[MACE-MPA-0 (machine-learned potential)] TaPd₆Sn [P4/mmm] (remark: without LO-TO splitting): top optical phonon = 212 cm⁻¹
[HISS] zirconium(IV) sulfide [I4/m]: calculated band gap = 2.41 eV [experiment: ZrS2 (P-3m1): band gap 1.68 eV (n-type)]
[TPSS] post-perovskite MgGeO3 [Cmcm], +1% biaxial strain in the (100) plane, other dimensions held: calculated smallest direct gap = 2.486 eV [experiment: unstrained MgGeO3 (Pbca): optical gap 5.68 eV (polycrystal, 295 K, diffuse reflectance)]
[DD-PBE0] Mg₄Sn₃GeN₈ [P1]: calculated smallest direct gap = 2.921 eV
[r²SCAN+D3(BJ)] Al₄AsSb₃ [P3m1]: energy of formation = -0.29 eV per atom
[HSE06] SnPbSi₂O₈ [Cmm2]: mean electron mass = 0.29 electron masses
[AM05] WC-type ruthenium monoboride, +2% biaxial (101̄0) strain at constant perpendicular cell length: density of states within about 0.2 eV of the Fermi level = 0.277 states/eV per atom, mean Fermi velocity = 6.529 10⁵ m/s, energy relative to the unstrained cell = 19.41 meV/atom, mean in-plane stress, positive in tension = 15.40 GPa
[HSE06] BaMgPt₂Zn [I4̄m2] (remark: without LO-TO splitting): top optical phonon = 266 cm⁻¹
[r2SCAN] In₃NbTe₂ [I4/mmm]: energy of formation = 0.22 eV per atom
[SevenNet-l3i5 (machine-learned potential)] K₆O₂Te [P3̄1m]: elastic constant C44 = 9.07 GPa, Poisson's ratio (Hill average) = 0.327, longitudinal speed of sound in a polycrystal = 4.071 km/s, transverse speed of sound in a polycrystal = 2.064 km/s, elastic Debye temperature = 214.6 K
[PBEsol] Ba₂Cu₂HfSe₅ [C2/m]: bulk modulus = 52 GPa
[r2SCAN] BaSrAg₂P₂ [P3̄m1], (0001) biaxial strain, ε = -1.2% (remark: without LO-TO splitting): top optical phonon = 244 cm⁻¹
[PBEsol+DMFT] Li₂TaNbO₄ [P6̄m2], superlattice with 1/1 periodicity: largest lasting moment of a d shell in the paramagnet = 0.000 μB, largest instantaneous moment of a d shell = 1.510 μB
[r2SCAN] Cs₄AuCuAs₂ [C2/m], uniaxially strained by +0.75% along [100]: lattice constant a = 7.853 Å, lattice constant b = 11.19 Å, lattice constant c = 6.536 Å, density = 5.449 g/cm³, mean distance to the nearest neighbour = 3.015 Å, shortest distance from As to its first shell of neighbours = 2.327 Å
[r2SCAN] CsCuC2 [P42/mmc], -0.75% uniaxial strain along [110]: lowest optical phonon at the zone centre (negative if imaginary) = 29.34 cm⁻¹, mean electronic relative permittivity = 3.525, long-wavelength refractive index (mean over directions) = 1.877
[evGW@r²SCAN] Bi₂TeO₆ [Ccce]: calculated band gap = 3.25 eV
[r²SCAN+D4] Ga₅PAsSb₃ [R3m] (remark: doubtful: it includes the strain energy of another functional's geometry): energy of formation = -0.25 eV per atom
[r²SCAN+D4] CdPO₂Cl [P2₁/m]: energy of formation = -1.45 eV per atom
[r2SCAN] CdZnSi₂As₄ [I4̄], (100) biaxial strain, ε = +2%: lowest optical phonon at the zone centre (negative if imaginary) = 64.88 cm⁻¹
[HSE06] La₃As₂S [Immm]: bulk modulus = 75 GPa
[PET-OMAD-S (machine-learned potential)] Ba₂Sr₂Ca₄Si₃Ge [I4mm]: energy of formation = -0.48 eV per atom
[PBEsol] Au₂CdGeSe₂Te₂ [C2]: density = 7.602 g/cm³, mean distance to the nearest neighbour = 2.533 Å, lattice constant a = 12.89 Å, lattice constant b = 6.071 Å, lattice constant c = 6.196 Å, β of the conventional cell = 116.6 °
[PBEsol] HfZr₃Hg₂ [P4mm], constrained to the HfZr₃Pt₂ lattice (remark: without LO-TO splitting): top optical phonon = 234 cm⁻¹
[PET-OMat-S (machine-learned potential)] WNbFe [Imma]: energy of formation = 0.26 eV per atom